{"formula": "MnSrCs2I6", "sg": "#225", "xc": "DFT-r2SCAN", "hole mass (harmonic mean over directions) [m_e]": 0.712, "highest zone-centre vibration of the computed cell [cm⁻¹]": 136.3, "largest spin moment on one atom [μB]": 4.641}
{"formula": "Pt2MgCaO6", "sg": "#146", "xc": "DFT-r2SCAN", "density [g/cm³]": 8.093, "mean distance to the nearest neighbour [Å]": 2.049, "lattice constant a [Å]": 5.367, "lattice constant c [Å]": 13.59, "mean distance from the Ca site to its 6 nearest neighbours [Å]": 2.312}
{"formula": "TiAgSn", "sg": "F-43m", "xc": "OFR2", "remark": "not the ground state", "net moment [μB/atom]": 0.3}
{"formula": "MgZn2O3", "sg": "P3m1", "xc": "MS-B86bl", "theoretical band gap [eV]": 1.4, "experiment": "MgZn2O3 (alloy, P63mc): band gap 3.99 eV (film, optical transmission)"}
{"formula": "Mg4IrRhGe2", "sg": "P-6m2", "xc": "DFT-r2SCAN", "remark": "doubtful", "resistivity from phonons at 300 K (along c) [μΩ cm]": 173.7}
{"formula": "Ti2CCl2", "sg": "P-3m1", "xc": "TM", "remark": "doubtful: it includes the strain energy of another functional's geometry", "energy of formation [eV/atom]": -1.5}
{"formula": "La2NiZn", "sg": "Amm2", "case": "+3% biaxial strain in the (001) plane", "xc": "DFT-r2SCAN", "volume [Å³/atom]": 26}
{"formula": "LuPd", "sg": "Cmcm", "xc": "DFT-r2SCAN", "density [g/cm³]": 11.21, "mean distance to the nearest neighbour [Å]": 2.836, "lattice constant a [Å]": 3.642, "lattice constant b [Å]": 10.30, "lattice constant c [Å]": 4.447, "mean distance from the Lu site to its 7 nearest neighbours [Å]": 2.916}
{"formula": "beta-BeO", "case": "ε_biax = +2.4% in the (001) plane", "xc": "DFT-r2SCAN", "strain normal to the (001) plane [%]": -0.975}
{"formula": "VBiO4", "sg": "#5", "xc": "DFT-r2SCAN", "lattice constant a [Å]": 7.733, "lattice constant b [Å]": 5.484, "lattice constant c [Å]": 5.263, "density [g/cm³]": 5.803, "mean distance to the nearest neighbour [Å]": 1.781, "mean distance from Bi to its 4 nearest neighbours [Å]": 2.237, "experiment": "VBiO4 (pucherite, Pbcn): density 6.57 g/cm³ (calculated from X-ray cell)"}
{"formula": "Al2InPAs2", "sg": "#119", "case": "under 2 GPa pressure", "xc": "PET-OMat-S (machine-learned potential)", "volume [Å³/atom]": 24}
{"formula": "tetragonal SrC2", "sg": "I4/mmm", "case": "+1% biaxial strain in the (100) plane", "xc": "PBE0", "theoretical smallest direct gap [eV]": 4.512}